First-principles data

Crystal; Space group; System; Method; Remark; Result; experiment
Ba2SrP2O6; C2/m, no. 12; using the Ba2SrB2O6 cell parameters; HSE; -; theoretical minimum direct band gap 0.965 eV; -
Rb2TeBr4; I4/mmm; -; GW (G0W0@PBEsol); -; theoretical minimum direct band gap 3.935 eV; -
ordered Cd0.5Zn0.5Se; Pmc21, no. 26; -; r²SCANh; -; theoretical energy band gap 1.96 eV; Cd0.5Zn0.5Se (alloy, F-43m): band gap 2.1 eV (experimental value quoted from Adachi's 2009 compilation)
W3MoS3Se5; P3m1, no. 156; under 1.5 GPa; r²SCAN+D3(BJ); without LO-TO splitting; highest optical phonon frequency at Γ 426 1/cm; -
MoW2N6; C222, no. 21; -; GGA-PBEsol; -; min. optical phonon freq. at Γ (imag. as negative) 41.19 1/cm; -
MoCo2; Cmcm, no. 63; under 15 GPa; MACE-MPA-0 (machine-learned potential); -; volume 11.4 Å³/atom; -
3R-Ta2CS2; -; -; LDA; -; DOS within ~0.2 eV of EF 0.282 states/eV per atom; -
ordered Ge0.25Si0.75; P2/m, no. 10; -1% (010) biaxial strain; Tersoff (force field); -; min. optical phonon freq. at Γ (imag. as negative) 132.5 1/cm; -
Sc2Co3Ga; R-3m, no. 166; -0.5% uniaxial strain parallel to [1-100]; LDA; -; volume 13.2 Å³/atom; -
Te; R-3, no. 148; under 1 GPa; PET-OMAD-S (machine-learned potential); -; min. optical phonon freq. at Γ (imag. as negative) 68.30 1/cm; -
BaIn2Ga2; I4/mmm, no. 139; under 6 GPa; LDA; -; DOS within ~0.2 eV of EF 0.203 states/eV per atom; -
YPtAs; P-6m2; -; HSE; -; "DOS within ~0.2 eV of EF 0.301 states/eV per atom; mean magnitude of the group velocity on the Fermi surface 6.286 10⁵ m/s"; -
Na2PdH6; Fm-3m, no. 225; +3% uniaxial strain parallel to [001]; r²SCAN+D3(BJ); -; theoretical minimum direct band gap 3.949 eV; -
Ta4Nb3; R-3m, no. 166; -; r²SCAN; -; "basal-plane resistivity due to electron-phonon scattering at 300 K 19.48 μΩ cm; c-axis resistivity due to electron-phonon scattering at 300 K 20.03 μΩ cm; electron-phonon coupling parameter 1.156; 300 K electron mean free path 2.698 nm"; -
Ba2CdO3; P-3m1, no. 164; -; GGA-PBEsol; -; bulk modulus B 91 GPa; -
Ti2Pt2AlSb; I-42d, no. 122; -; PET-OMat-S (machine-learned potential); without LO-TO splitting; highest optical phonon frequency at Γ 334 1/cm; -